First-principles data

## nickeline (NiAs), biaxially strained by +1% in the (10-10) plane
PBE results
remark: without LO-TO splitting
top zone-centre optical mode: 273 cm^-1

## C, atomically thin sheet, both in-plane lattice constants changed by -1.6%
PBEsol results
remark: without LO-TO splitting
top zone-centre optical mode: 1686 cm^-1

## HfTi5N6 (P-6m2)
PET-MAD-S 1.6 (machine-learned potential) results
remark: without LO-TO splitting
top zone-centre optical mode: 710 cm^-1

## InAlSe3 (Cm)
PBE+D3(BJ) results
remark: without LO-TO splitting
top zone-centre optical mode: 362 cm^-1

## Zn4Se3Te (Cm)
Stillinger-Weber (force field) results
remark: without LO-TO splitting
top zone-centre optical mode: 327 cm^-1

## TaCr2 (P63/mmc), at 5 GPa
SevenNet-l3i5 (machine-learned potential) results
remark: without LO-TO splitting
top zone-centre optical mode: 355 cm^-1

## HfPtSe4 (P2/m)
PBE+D3(BJ) results
remark: without LO-TO splitting
top zone-centre optical mode: 223 cm^-1

## FePtNi2 (Cmmm)
EAM (force field) results
remark: without LO-TO splitting
top zone-centre optical mode: 292 cm^-1

## zinc-blende GaAs, biaxially strained by -2.4% in the (001) plane
PBE results
remark: without LO-TO splitting
top zone-centre optical mode: 262 cm^-1
experimental value: unstrained GaAs (F-43m): highest zone-centre phonon 268.2 cm⁻¹ (far-infrared ellipsometry)

## ZnTe (P6422)
PBEsol results
remark: without LO-TO splitting
top zone-centre optical mode: 203 cm^-1
experimental value: ZnTe (zinc blende, F-43m): highest zone-centre phonon 177 cm⁻¹ (single crystal, 300 K, off-resonance Raman)

## TaP (I4_1md), uniaxially strained by -4.5% along [100], zero transverse strain
PBEsol results
remark: without LO-TO splitting
top zone-centre optical mode: 430 cm^-1
experimental value: unstrained TaP (non-centrosymmetric body-centred tetragonal (NbAs type), I41md): highest zone-centre phonon 410.9 cm⁻¹ (single crystal, 300 K, polarized micro-Raman)

## KPbAs (P4_2/mmc)
SevenNet-0 (machine-learned potential) results
remark: without LO-TO splitting
top zone-centre optical mode: 272 cm^-1

## BiSbSeTe2 (Cm)
PET-OMat-S+D3(BJ) (machine-learned potential) results
remark: without LO-TO splitting
top zone-centre optical mode: 174 cm^-1

## rock-salt NaBr (Fm-3m), +2.4% biaxial strain in the (001) plane, other dimensions held
PET-OMat-S+D3(BJ) (machine-learned potential) results
remark: without LO-TO splitting
top zone-centre optical mode: 150 cm^-1
experimental value: NaBr (Fm-3m): highest zone-centre phonon 135 cm⁻¹ (film, far-infrared transmission)

## AgCuCr2O4 (C2/m)
SevenNet-l3i5+D3(BJ) (machine-learned potential) results
remark: without LO-TO splitting
top zone-centre optical mode: 617 cm^-1

## TiN (Fm-3m), constrained to the ZrN lattice
PBE results
remark: without LO-TO splitting
top zone-centre optical mode: 254 cm^-1